First-principles data

| compound | space group | measured | theory | remark | theoretical band gap [eV] |
|---|---|---|---|---|---|
| SrLaTa2O3N3 | P1 | - | HSE06 hybrid DFT | - | 2.00 |
| willemite (Zn2SiO4) | - | band gap = 5.4 eV (willemite) | HSE06 hybrid DFT | - | 4.78 |
| CaZn2N2 | P-3m1 | band gap = 1.92 eV (trigonal, isostructural to CaMg2N2, ceramic, 300 K, photoluminescence) | DD-r2SCANH with spin-orbit coupling | - | 2.05 |
| Rb3Br2Cl | P-3m1 | - | HSE06 hybrid DFT | - | 5.72 |
| SrBiVO5 | P-1 | - | r2SCAN+rVV10 | - | 3.11 |
| Zn8Ga15Ge8SbN32 | I-4 | - | r2SCANh | - | 1.06 |
| Mg2GaSbO6 | R3 | - | HSE06 hybrid DFT | - | 4.46 |
| MgP2 | P21/c | - | GW (G0W0@r2SCAN) | - | 1.83 |
| Sr8Ga16S31 | P1 | - | HSE06 hybrid DFT | - | 2.80 |
| Ag2ZnSiTe4 | I-4 | - | an optimally tuned hybrid with spin-orbit coupling | - | 1.56 |
| Bi2O2(SO4) | P21/c | - | G0W0 with spin-orbit coupling | - | 4.99 |
| SrPd2Zn9 | I41/amd | - | HSE06 hybrid DFT | - | 0.00 |
| Sr2ZnTeO6 | C2/m | band gap = 4.14 eV (powder, 298 K, diffuse reflectance) | r2SCAN meta-GGA | - | 2.42 |
| BaLaTe4 | Pmma | - | HSE06 hybrid DFT | - | 0.00 |
| BaSr7Mn4Ge8O4S24 | Cm | - | HSE06 hybrid DFT | - | 3.42 |
| WHg7As8P8 | P1 | - | HSE06 hybrid DFT | - | 0.00 |
| LiNbWO6 | P-421m | - | HSE06 hybrid DFT | - | 3.90 |
| NdBiO2Br2 | P4mm | - | HSE06 hybrid DFT | 4f levels left out | 3.14 |
| In24TaV7O56 | Fmm2 | - | HSE06 hybrid DFT | - | 2.87 |
| K2Zn2Se3 | C2/c | - | HSE06 hybrid DFT | - | 2.63 |
| Mg4ZrN4 | P-1 | - | HSE06 hybrid DFT | - | 2.41 |
| Dy2Au3Ga5 | Cmc21 | - | r2SCAN meta-GGA | 4f levels left out | 0.00 |
| xenotime-type HoAsO4 | - | - | HSE06 hybrid DFT | 4f levels left out | 6.07 |
| Li7VAs4 | P42/nmc | - | HSE06 hybrid DFT | - | 1.17 |
| Bi8SnGe5O24 | I-4 | - | r2SCANh | - | 4.48 |
| CaGa2Sb2O7 | R32 | - | G0W0 with spin-orbit coupling | - | 5.30 |
| ordered CdTe0.8S0.2 | R3m | - | G0W0 with spin-orbit coupling | - | 1.11 |
| AgGa2AsSe2 | I-4m2 | - | HSE06 hybrid DFT | - | 0.92 |
| TlCaHfF7 | Cmcm | - | r2SCAN meta-GGA | - | 5.92 |
| DyZnPO | R-3m | - | HSE06 hybrid DFT | 4f levels left out | 1.95 |
| BaSi4O9 | P321 | - | r2SCAN meta-GGA | - | 5.32 |
| ordered Ta0.5Nb0.5 | Cmmm | - | r2SCAN meta-GGA | - | 0.00 |